DFT results

- (001) In6Zr5Hf surface (space group Immm), film thickness 19.8 Å: r2SCAN+SOC (remark: doubtful: it includes the strain energy of another functional's geometry) specific surface energy 1.3 J/m^2
- (010) CoHf2Si2 surface (space group C2/m), film thickness 7.7 Å: DFT-HSE06 (remark: doubtful: it includes the strain energy of another functional's geometry) specific surface energy 2.7 J/m^2
- Cs2ThI6 (space group P-3m1), (0001) surface, 13.7 Å film: DFT-HSE06 calculated band-gap energy 4.2 eV
- FeCo2Ge (space group Pm-3m): DFT-HSE06 (remark: doubtful: it includes the strain energy of another functional's geometry) formation enthalpy -0.3 eV/atom [experimental value: FeCo2Ge (Fm-3m): formation enthalpy -46 kJ/mol (give or take 0.022, at 298 K, by direct synthesis calorimetry)]
- In2Sc3Mg, (110)-oriented slab, approximately 8 Å thick, with Tl on the outermost In sites: DFT-r2SCAN work function 4.0 eV
- Zn5Cu6Ge (space group P2/m), V(Cu)^0 defect (next to 4 Cu, 1 Ge and 7 Zn), 24-atom supercell: DFT (LDA) average DOS within approximately ±0.4 eV of the Fermi level 0.258 states/eV per atom
- (101) TlAgI2 surface (space group I4/mcm), film thickness 11.1 Å: sX-LDA calculated band-gap energy 2.6 eV
- Ni4CaSi6 (space group I-42m): DFT-PBEsol average DOS within approximately ±0.4 eV of the Fermi level 0.361 states/eV per atom, Hill shear modulus 67.57 GPa, Young's modulus (Voigt–Reuss–Hill average) 174.4 GPa, stiffness matrix element C11 234.2 GPa, stiffness matrix element C12 89.46 GPa, stiffness matrix element C13 82.48 GPa
- (010) Bi5Sb7 surface (space group Cm), film thickness 6.6 Å: DFT-r2SCAN specific surface energy 0.5 J/m^2
- NiCo2B (space group C2), Fe(Ni) defect, 1 of 8 replaced: DFT-HSE06 (remark: doubtful: it includes the strain energy of another functional's geometry) substitution energy E_sub -0.1 eV
- ScGeBiTe4 (space group R3m): vdW-DF2 (remark: doubtful) average electron effective mass 0.68 mₑ
- lithium manganese(III) oxide (space group Fddd), O(i)^0 defect, pure-element reservoirs, 32-atom supercell: r2SCAN+rVV10 defect formation energy 2.1 eV
- ordered Ga0.6Al0.4P0.4Sb0.6 (space group Cm): PBEsol+D3(BJ) directional harmonic mean hole mass ⟨1/m_h*⟩⁻¹ 0.244 mₑ
- Sn2AgRh2, (100)-oriented slab, thickness t ≈ 11 Å (ordered-cell indices), Co substitution at the outermost Rh sites: DFT-r2SCAN calculated band-gap energy 0.0 eV
- (111) vacancy-ordered double perovskite potassium hexachlorotitanate surface (space group Fm-3m), film thickness 22.5 Å: DFT-HSE06 specific surface energy 0.1 J/m^2
- cubic lanthanum oxide, K(La) defect (site 1 of 2), 1 of 16 replaced: DFT-PBEsol substitution energy E_sub 8.5 eV
- SrAu2Ge2 (space group P4/nmm), (110) surface, 4.4 Å film: DFT-HSE06 work function 3.3 eV
- HfSrB2C2 (space group P-3m1), V(Sr)^0 defect, 24-atom supercell: LAK average DOS within approximately ±0.4 eV of the Fermi level 0.220 states/eV per atom
- (110) ordered Mg0.5Zn2.5Hf2 surface (space group P4/mmm), film thickness 9.1 Å: PET-MAD-S 1.6 (machine-learned potential) specific surface energy 1.8 J/m^2
- (100) Ni6RhW surface (space group I4/mmm), film thickness 3.6 Å: DFT-PBEsol average DOS within approximately ±0.2 eV of the Fermi level 1.382 states/eV per atom, spin polarization around the Fermi energy -40.45 %, largest local magnetic moment (spin contribution) 0.404 Bohr magnetons
- Ni2As (space group Fm-3m), Pt substituting for Ni, 1 in 16: mBEEF (remark: doubtful: it includes the strain energy of another functional's geometry) substitution energy E_sub 0.1 eV
- (010) CuNbTe2 surface (space group P2_1/m), film thickness 5.7 Å: DFT-PBEsol specific surface energy 0.7 J/m^2
- Al5Ni3PtCo (space group P4mm), Hg(Al) defect (site 5 of 5), 1 of 20 replaced: DFT-PBEsol average DOS within approximately ±0.4 eV of the Fermi level 0.477 states/eV per atom
- (001) Cu3Ni surface (space group Pmmn), film thickness 17.2 Å: rev-vdW-DF2 (remark: doubtful: it includes the strain energy of another functional's geometry) specific surface energy 1.7 J/m^2